DFT results

Compound & Space group & Case & Theory & Remark & Result & observed \\
\hline
YNbSi & P4/nmm & - & PET-MAD-S 1.6 (machine-learned potential) & without LO-TO splitting & highest Γ-point phonon frequency 290 cm-1 & - \\
V$_2$MoZn & P4/nmm & - & LDA & - & mean density of states in a window of roughly ±0.2 eV centred on E$_F$ 1.061 states/eV per atom; spin polarization near the Fermi level 21.02 %; largest local spin magnetic moment μ$_{spin}$ 0.556 μB & - \\
LaZrN$_2$ & R$\bar{3}$m & - & PBEsol & - & bulk modulus B$_0$ 194 GPa & - \\
CdZn4Te5 & R3m & - & r2SCAN & - & lowest zone-center optical phonon frequency (negative if imaginary) 26.53 cm-1; mean κ$_{lat}$ (T = 300 K) 6.349 W/(m·K); κ$_{ph}$(300 K) perpendicular to the c axis 7.052 W/(m·K); c-axis lattice thermal conductivity at room temperature 4.941 W/(m·K); orientation-averaged phonon thermal conductivity at room temperature for isotopically pure material 6.527 W/(m·K) & - \\
CuO & P42/mmc & -2.4% uniaxial strain along [100] & LDA & - & V/N 10.1 Å3/atom & unstrained CuO (C2/c): volume 9.85 Å³/atom (diffraction) \\
Hf$_2$CuGa & Amm2 & - & PBEsol & without LO-TO splitting & highest Γ-point phonon frequency 251 cm-1 & - \\
NbGaF$_6$ & P312 & (0001) in-plane biaxial strain of +0.8% & PBEsol & - & E$_{strained}$ − E$_{unstrained}$ 0.055 meV atom⁻¹; average in-plane stress (tensile positive) 0.056 GPa & - \\
NbWSe$_2$Te$_2$ & P3m1 & - & rVV10 & - & mean density of states in a window of roughly ±0.2 eV centred on E$_F$ 0.576 states/eV per atom; isotropic shear modulus μ (Hill approximation) 25.39 GPa; E$_{VRH}$ 63.88 GPa; elastic tensor component C$_{11}$ 125.0 GPa; elastic tensor component C$_{12}$ 35.34 GPa; elastic tensor component C$_{13}$ 14.49 GPa & - \\
SrCu$_2$S$_2$ & P$\bar{3}$m1 & - & PBEsol+D3 & - & V/N 17.4 Å3/atom & - \\
Pd$_2$AuZn$_3$ & P4/mmm & - & AM05 & - & V/N 14.2 Å3/atom & - \\
ordered Sc$_{0.5}$In$_{0.5}$N & R$\bar{3}$m & - & r2SCAN & - & V/N 12.1 Å3/atom & - \\
TiB$_3$N$_4$ & Pm & - & HSE06 & without LO-TO splitting & highest Γ-point phonon frequency 1249 cm-1 & - \\
Ti$_2$Li & I4/mmm & - & PET-OMAD-S (machine-learned potential) & - & enthalpy of formation 0.16 eV per atom & - \\
Ta$_3$Zn & Pm$\bar{3}$n & - & HSE06 & - & calculated band gap 0.00 eV & - \\
Ag$_4$Zn$_2$InGa & Cmmm & uniaxial [001] strain of +1.5% & PBEsol & - & calculated band gap 0.00 eV & - \\
CaLa2Zn & P4/mmm & - & HSE06 & without LO-TO splitting & highest Γ-point phonon frequency 142 cm-1 & - \\
SnPt3S8 & C2/m & - & rVV10 & - & m$_h$* (harmonic average over directions) 0.689 m_0; isotropic shear modulus μ (Hill approximation) 30.14 GPa; E$_{VRH}$ 74.80 GPa; Poisson's ratio (Voigt–Reuss–Hill average) 0.241 & - \\
HfCoGe2Si2 & R3m & - & r²SCAN+rVV10 & - & V/N 15.9 Å3/atom & - \\
GaAlAsN & P3m1 & - & HISS & - & calculated band gap 0.00 eV & - \\
ordered MgSe$_{0.25}$Te$_{0.75}$ & R3m & - & PET-OMAD-S (machine-learned potential) & - & V/N 31.4 Å3/atom & - \\
LiSr$_2$AgO$_4$ & P4/mmm & uniaxial [001] strain of -3% & MACE-MPA-0+D3(BJ) (machine-learned potential) & without LO-TO splitting & highest Γ-point phonon frequency 546 cm-1 & - \\
Hf$_4$N & Pm$\bar{3}$m & uniaxial [001] strain of -2.25% & PBEsol+SOC & without LO-TO splitting & highest Γ-point phonon frequency 561 cm-1 & - \\
Ga$_4$PAs$_2$Sb & Amm2 & - & HSE06 & - & calculated band gap 0.52 eV & - \\
NbAgCu$_4$ & F$\bar{4}$3m & - & optPBE-vdW & - & V/N 13.9 Å3/atom & - \\